In the lab, Cd0.8Zn0.2O (alloy, Fm-3m) shows an optical gap of 2.52 eV (film, Optical gap). Cd4O5Zn (space group R-3m, #166) was studied in LDA, where its theoretical bandgap equals 0.00 eV.
Within PBEsol, Al2GaInN4 (space group Pm, #6) (+1.2% equibiaxial strain in (010)) is found to have a theoretical bandgap of 1.45 eV.
Within PBEsol, Cd3Mg2O8Zn3 (space group P3m1, #156) (+2.4% strain applied along the [0001] axis) is found to have a theoretical bandgap of 0.25 eV.
Within LAK, Pd2AuIn (space group Fm-3m) (at 10 GPa) is found to have a theoretical bandgap of 0.00 eV.
Measurements on RuS2 (Pa-3) at ambient pressure find a band gap of 1.3 eV (single crystal, optical). Within GLLB-SC, pyrite-type ruthenium disulphide (space group Pa-3, #205) (under an applied pressure of 6 GPa) is found to have a theoretical bandgap of 1.74 eV.
InNi2Sb (space group P21, #4) (under an applied pressure of 3 GPa) was studied in LDA (VWN), where its theoretical bandgap equals 0.00 eV.
cupric chloride (space group P4/mmm, #123) was studied in PBEsol+D3(BJ), where its theoretical bandgap equals 0.00 eV.
Nb2O9Pb4 (space group P-3m1, #164) (under an applied pressure of 8 GPa) was studied in PBE, where its theoretical bandgap equals 1.89 eV.
Within HSE06@PBE, CO2 (space group P6222) is found to have a theoretical bandgap of 8.67 eV.
When unstrained C12Li (P6/mmm) is measured, the band gap is 0 eV (a metal, no gap). stage-2 C12Li (-1.2% strain applied along the [1-100] axis) was studied in GFN1-xTB (tight binding), where its theoretical bandgap equals 0.00 eV.
Within PW91, Ge4SSe2Te (space group Pm, #6) (ε_biax = +1% in the (001) plane, all other strains zero) is found to have a theoretical bandgap of 0.71 eV.
Within PBE0, Cl3KNa2 (space group Immm, #71) is found to have a theoretical bandgap of 7.12 eV.
Ge2N2O (space group Cmc21) was studied in PBE+rVV10L, where its theoretical bandgap equals 2.62 eV.
Measurements on ZnS0.5Te0.5 (alloy) at ambient pressure find a band gap of 2.36 eV. Within HSE06@PBE, STeZn2 (space group P3m1, #156) (under an applied pressure of 1 GPa) is found to have a theoretical bandgap of 1.04 eV.
GaInO6Y2 (space group P-6m2, #187) (+2% strain applied along the [11-20] axis) was studied in PBE0@PBE, where its theoretical bandgap equals 4.65 eV.
Ag2Cu7Pt3 (space group P-4m2, #115) was studied in r2SCAN, where its theoretical bandgap equals 0.00 eV.